Computed values

When CaIrO3-type MgGeO3 (at 2 GPa) is calculated with r²SCAN, the V/N is 9.0 Å^3/atom. When MgGeO3 (C2/c) at ambient pressure is measured, the volume is 10.88 Å³/atom (293 K, diffraction).

When VFe2C (Pna21) is calculated with r²SCAN (remark: doubtful), the V/N is 10.1 Å^3/atom.

When TaZrSc2N4 (P2/m) is calculated with GGA-PBEsol, the V/N is 11.1 Å^3/atom.

We ran PET-OMat-S (machine-learned potential) on Zn2PdY3 (P4/mmm) (-1.2% axial strain in the [001] direction) and found that its V/N is 22.3 Å^3/atom.

We ran HSE on GaMgBSe2STe (P1) and found that its V/N is 23.9 Å^3/atom.

We ran rVV10 on Mo4ZrSTe9 (Cm) and found that its V/N is 26.7 Å^3/atom.

We ran PET-OMat-S (machine-learned potential) on Co4SiGe (Pmc21) and found that its V/N is 11.1 Å^3/atom.

We ran GGA-PBEsol on Sn8AuNi (C222) (biaxial ε_∥ = -1%, (001) plane) and found that its V/N is 23.2 Å^3/atom.